When Al₂ZrO₅ (#63) (-0.5% (001) biaxial strain) is calculated with r²SCAN (remark: without LO-TO splitting), the highest-frequency Γ mode without LO–TO splitting is 861 cm^-1.
We ran GGA-PBEsol on Nb₂AsP (#7) (remark: without LO-TO splitting) and found that its highest-frequency Γ mode without LO–TO splitting is 374 cm^-1.
We ran SevenNet-0 (machine-learned potential) on CuAlO₂ (#33) (remark: without LO-TO splitting) and found that its highest-frequency Γ mode without LO–TO splitting is 791 cm^-1. In experiments on CuAlO2 (delafossite, R-3m), the highest zone-centre phonon is 767 cm⁻¹ (powder, Raman spectroscopy).
We ran r²SCAN on Cu2MgO4 (I41/amd) (remark: without LO-TO splitting) and found that its highest-frequency Γ mode without LO–TO splitting is 708 cm^-1.
When Cd₂HfO₄ (#12) (+1.5% (001) biaxial strain) is calculated with HSE (remark: without LO-TO splitting), the highest-frequency Γ mode without LO–TO splitting is 692 cm^-1.
When Li₂LaAlTe₄ (#10) is calculated with GGA-PBEsol (remark: without LO-TO splitting), the highest-frequency Γ mode without LO–TO splitting is 308 cm^-1.
When SiSn (#187) (-1% (0001) biaxial strain) is calculated with GGA-PBEsol (remark: without LO-TO splitting), the highest-frequency Γ mode without LO–TO splitting is 441 cm^-1.
We ran GGA-PBEsol on Cs2SrMnBr6 (P-3m1) (remark: without LO-TO splitting) and found that its highest-frequency Γ mode without LO–TO splitting is 199 cm^-1.
When CN (Pnnm) (-1% uniaxial strain along [010]) is calculated with GGA-PBEsol (remark: without LO-TO splitting), the highest-frequency Γ mode without LO–TO splitting is 1333 cm^-1. Measurements on unstrained CN (Pbca) find a highest zone-centre phonon of 2340 cm⁻¹ (20 K, Raman spectroscopy).
We ran MACE-MPA-0 (machine-learned potential) on K₂NbRuO₆ (#225) (remark: without LO-TO splitting) and found that its highest-frequency Γ mode without LO–TO splitting is 788 cm^-1.
We ran HSE on ZrRuN (#129) (remark: without LO-TO splitting) and found that its highest-frequency Γ mode without LO–TO splitting is 640 cm^-1.
When InGa₃P₃Sb (#156) (-0.8% (11-20) biaxial strain) is calculated with r²SCAN (remark: without LO-TO splitting), the highest-frequency Γ mode without LO–TO splitting is 372 cm^-1.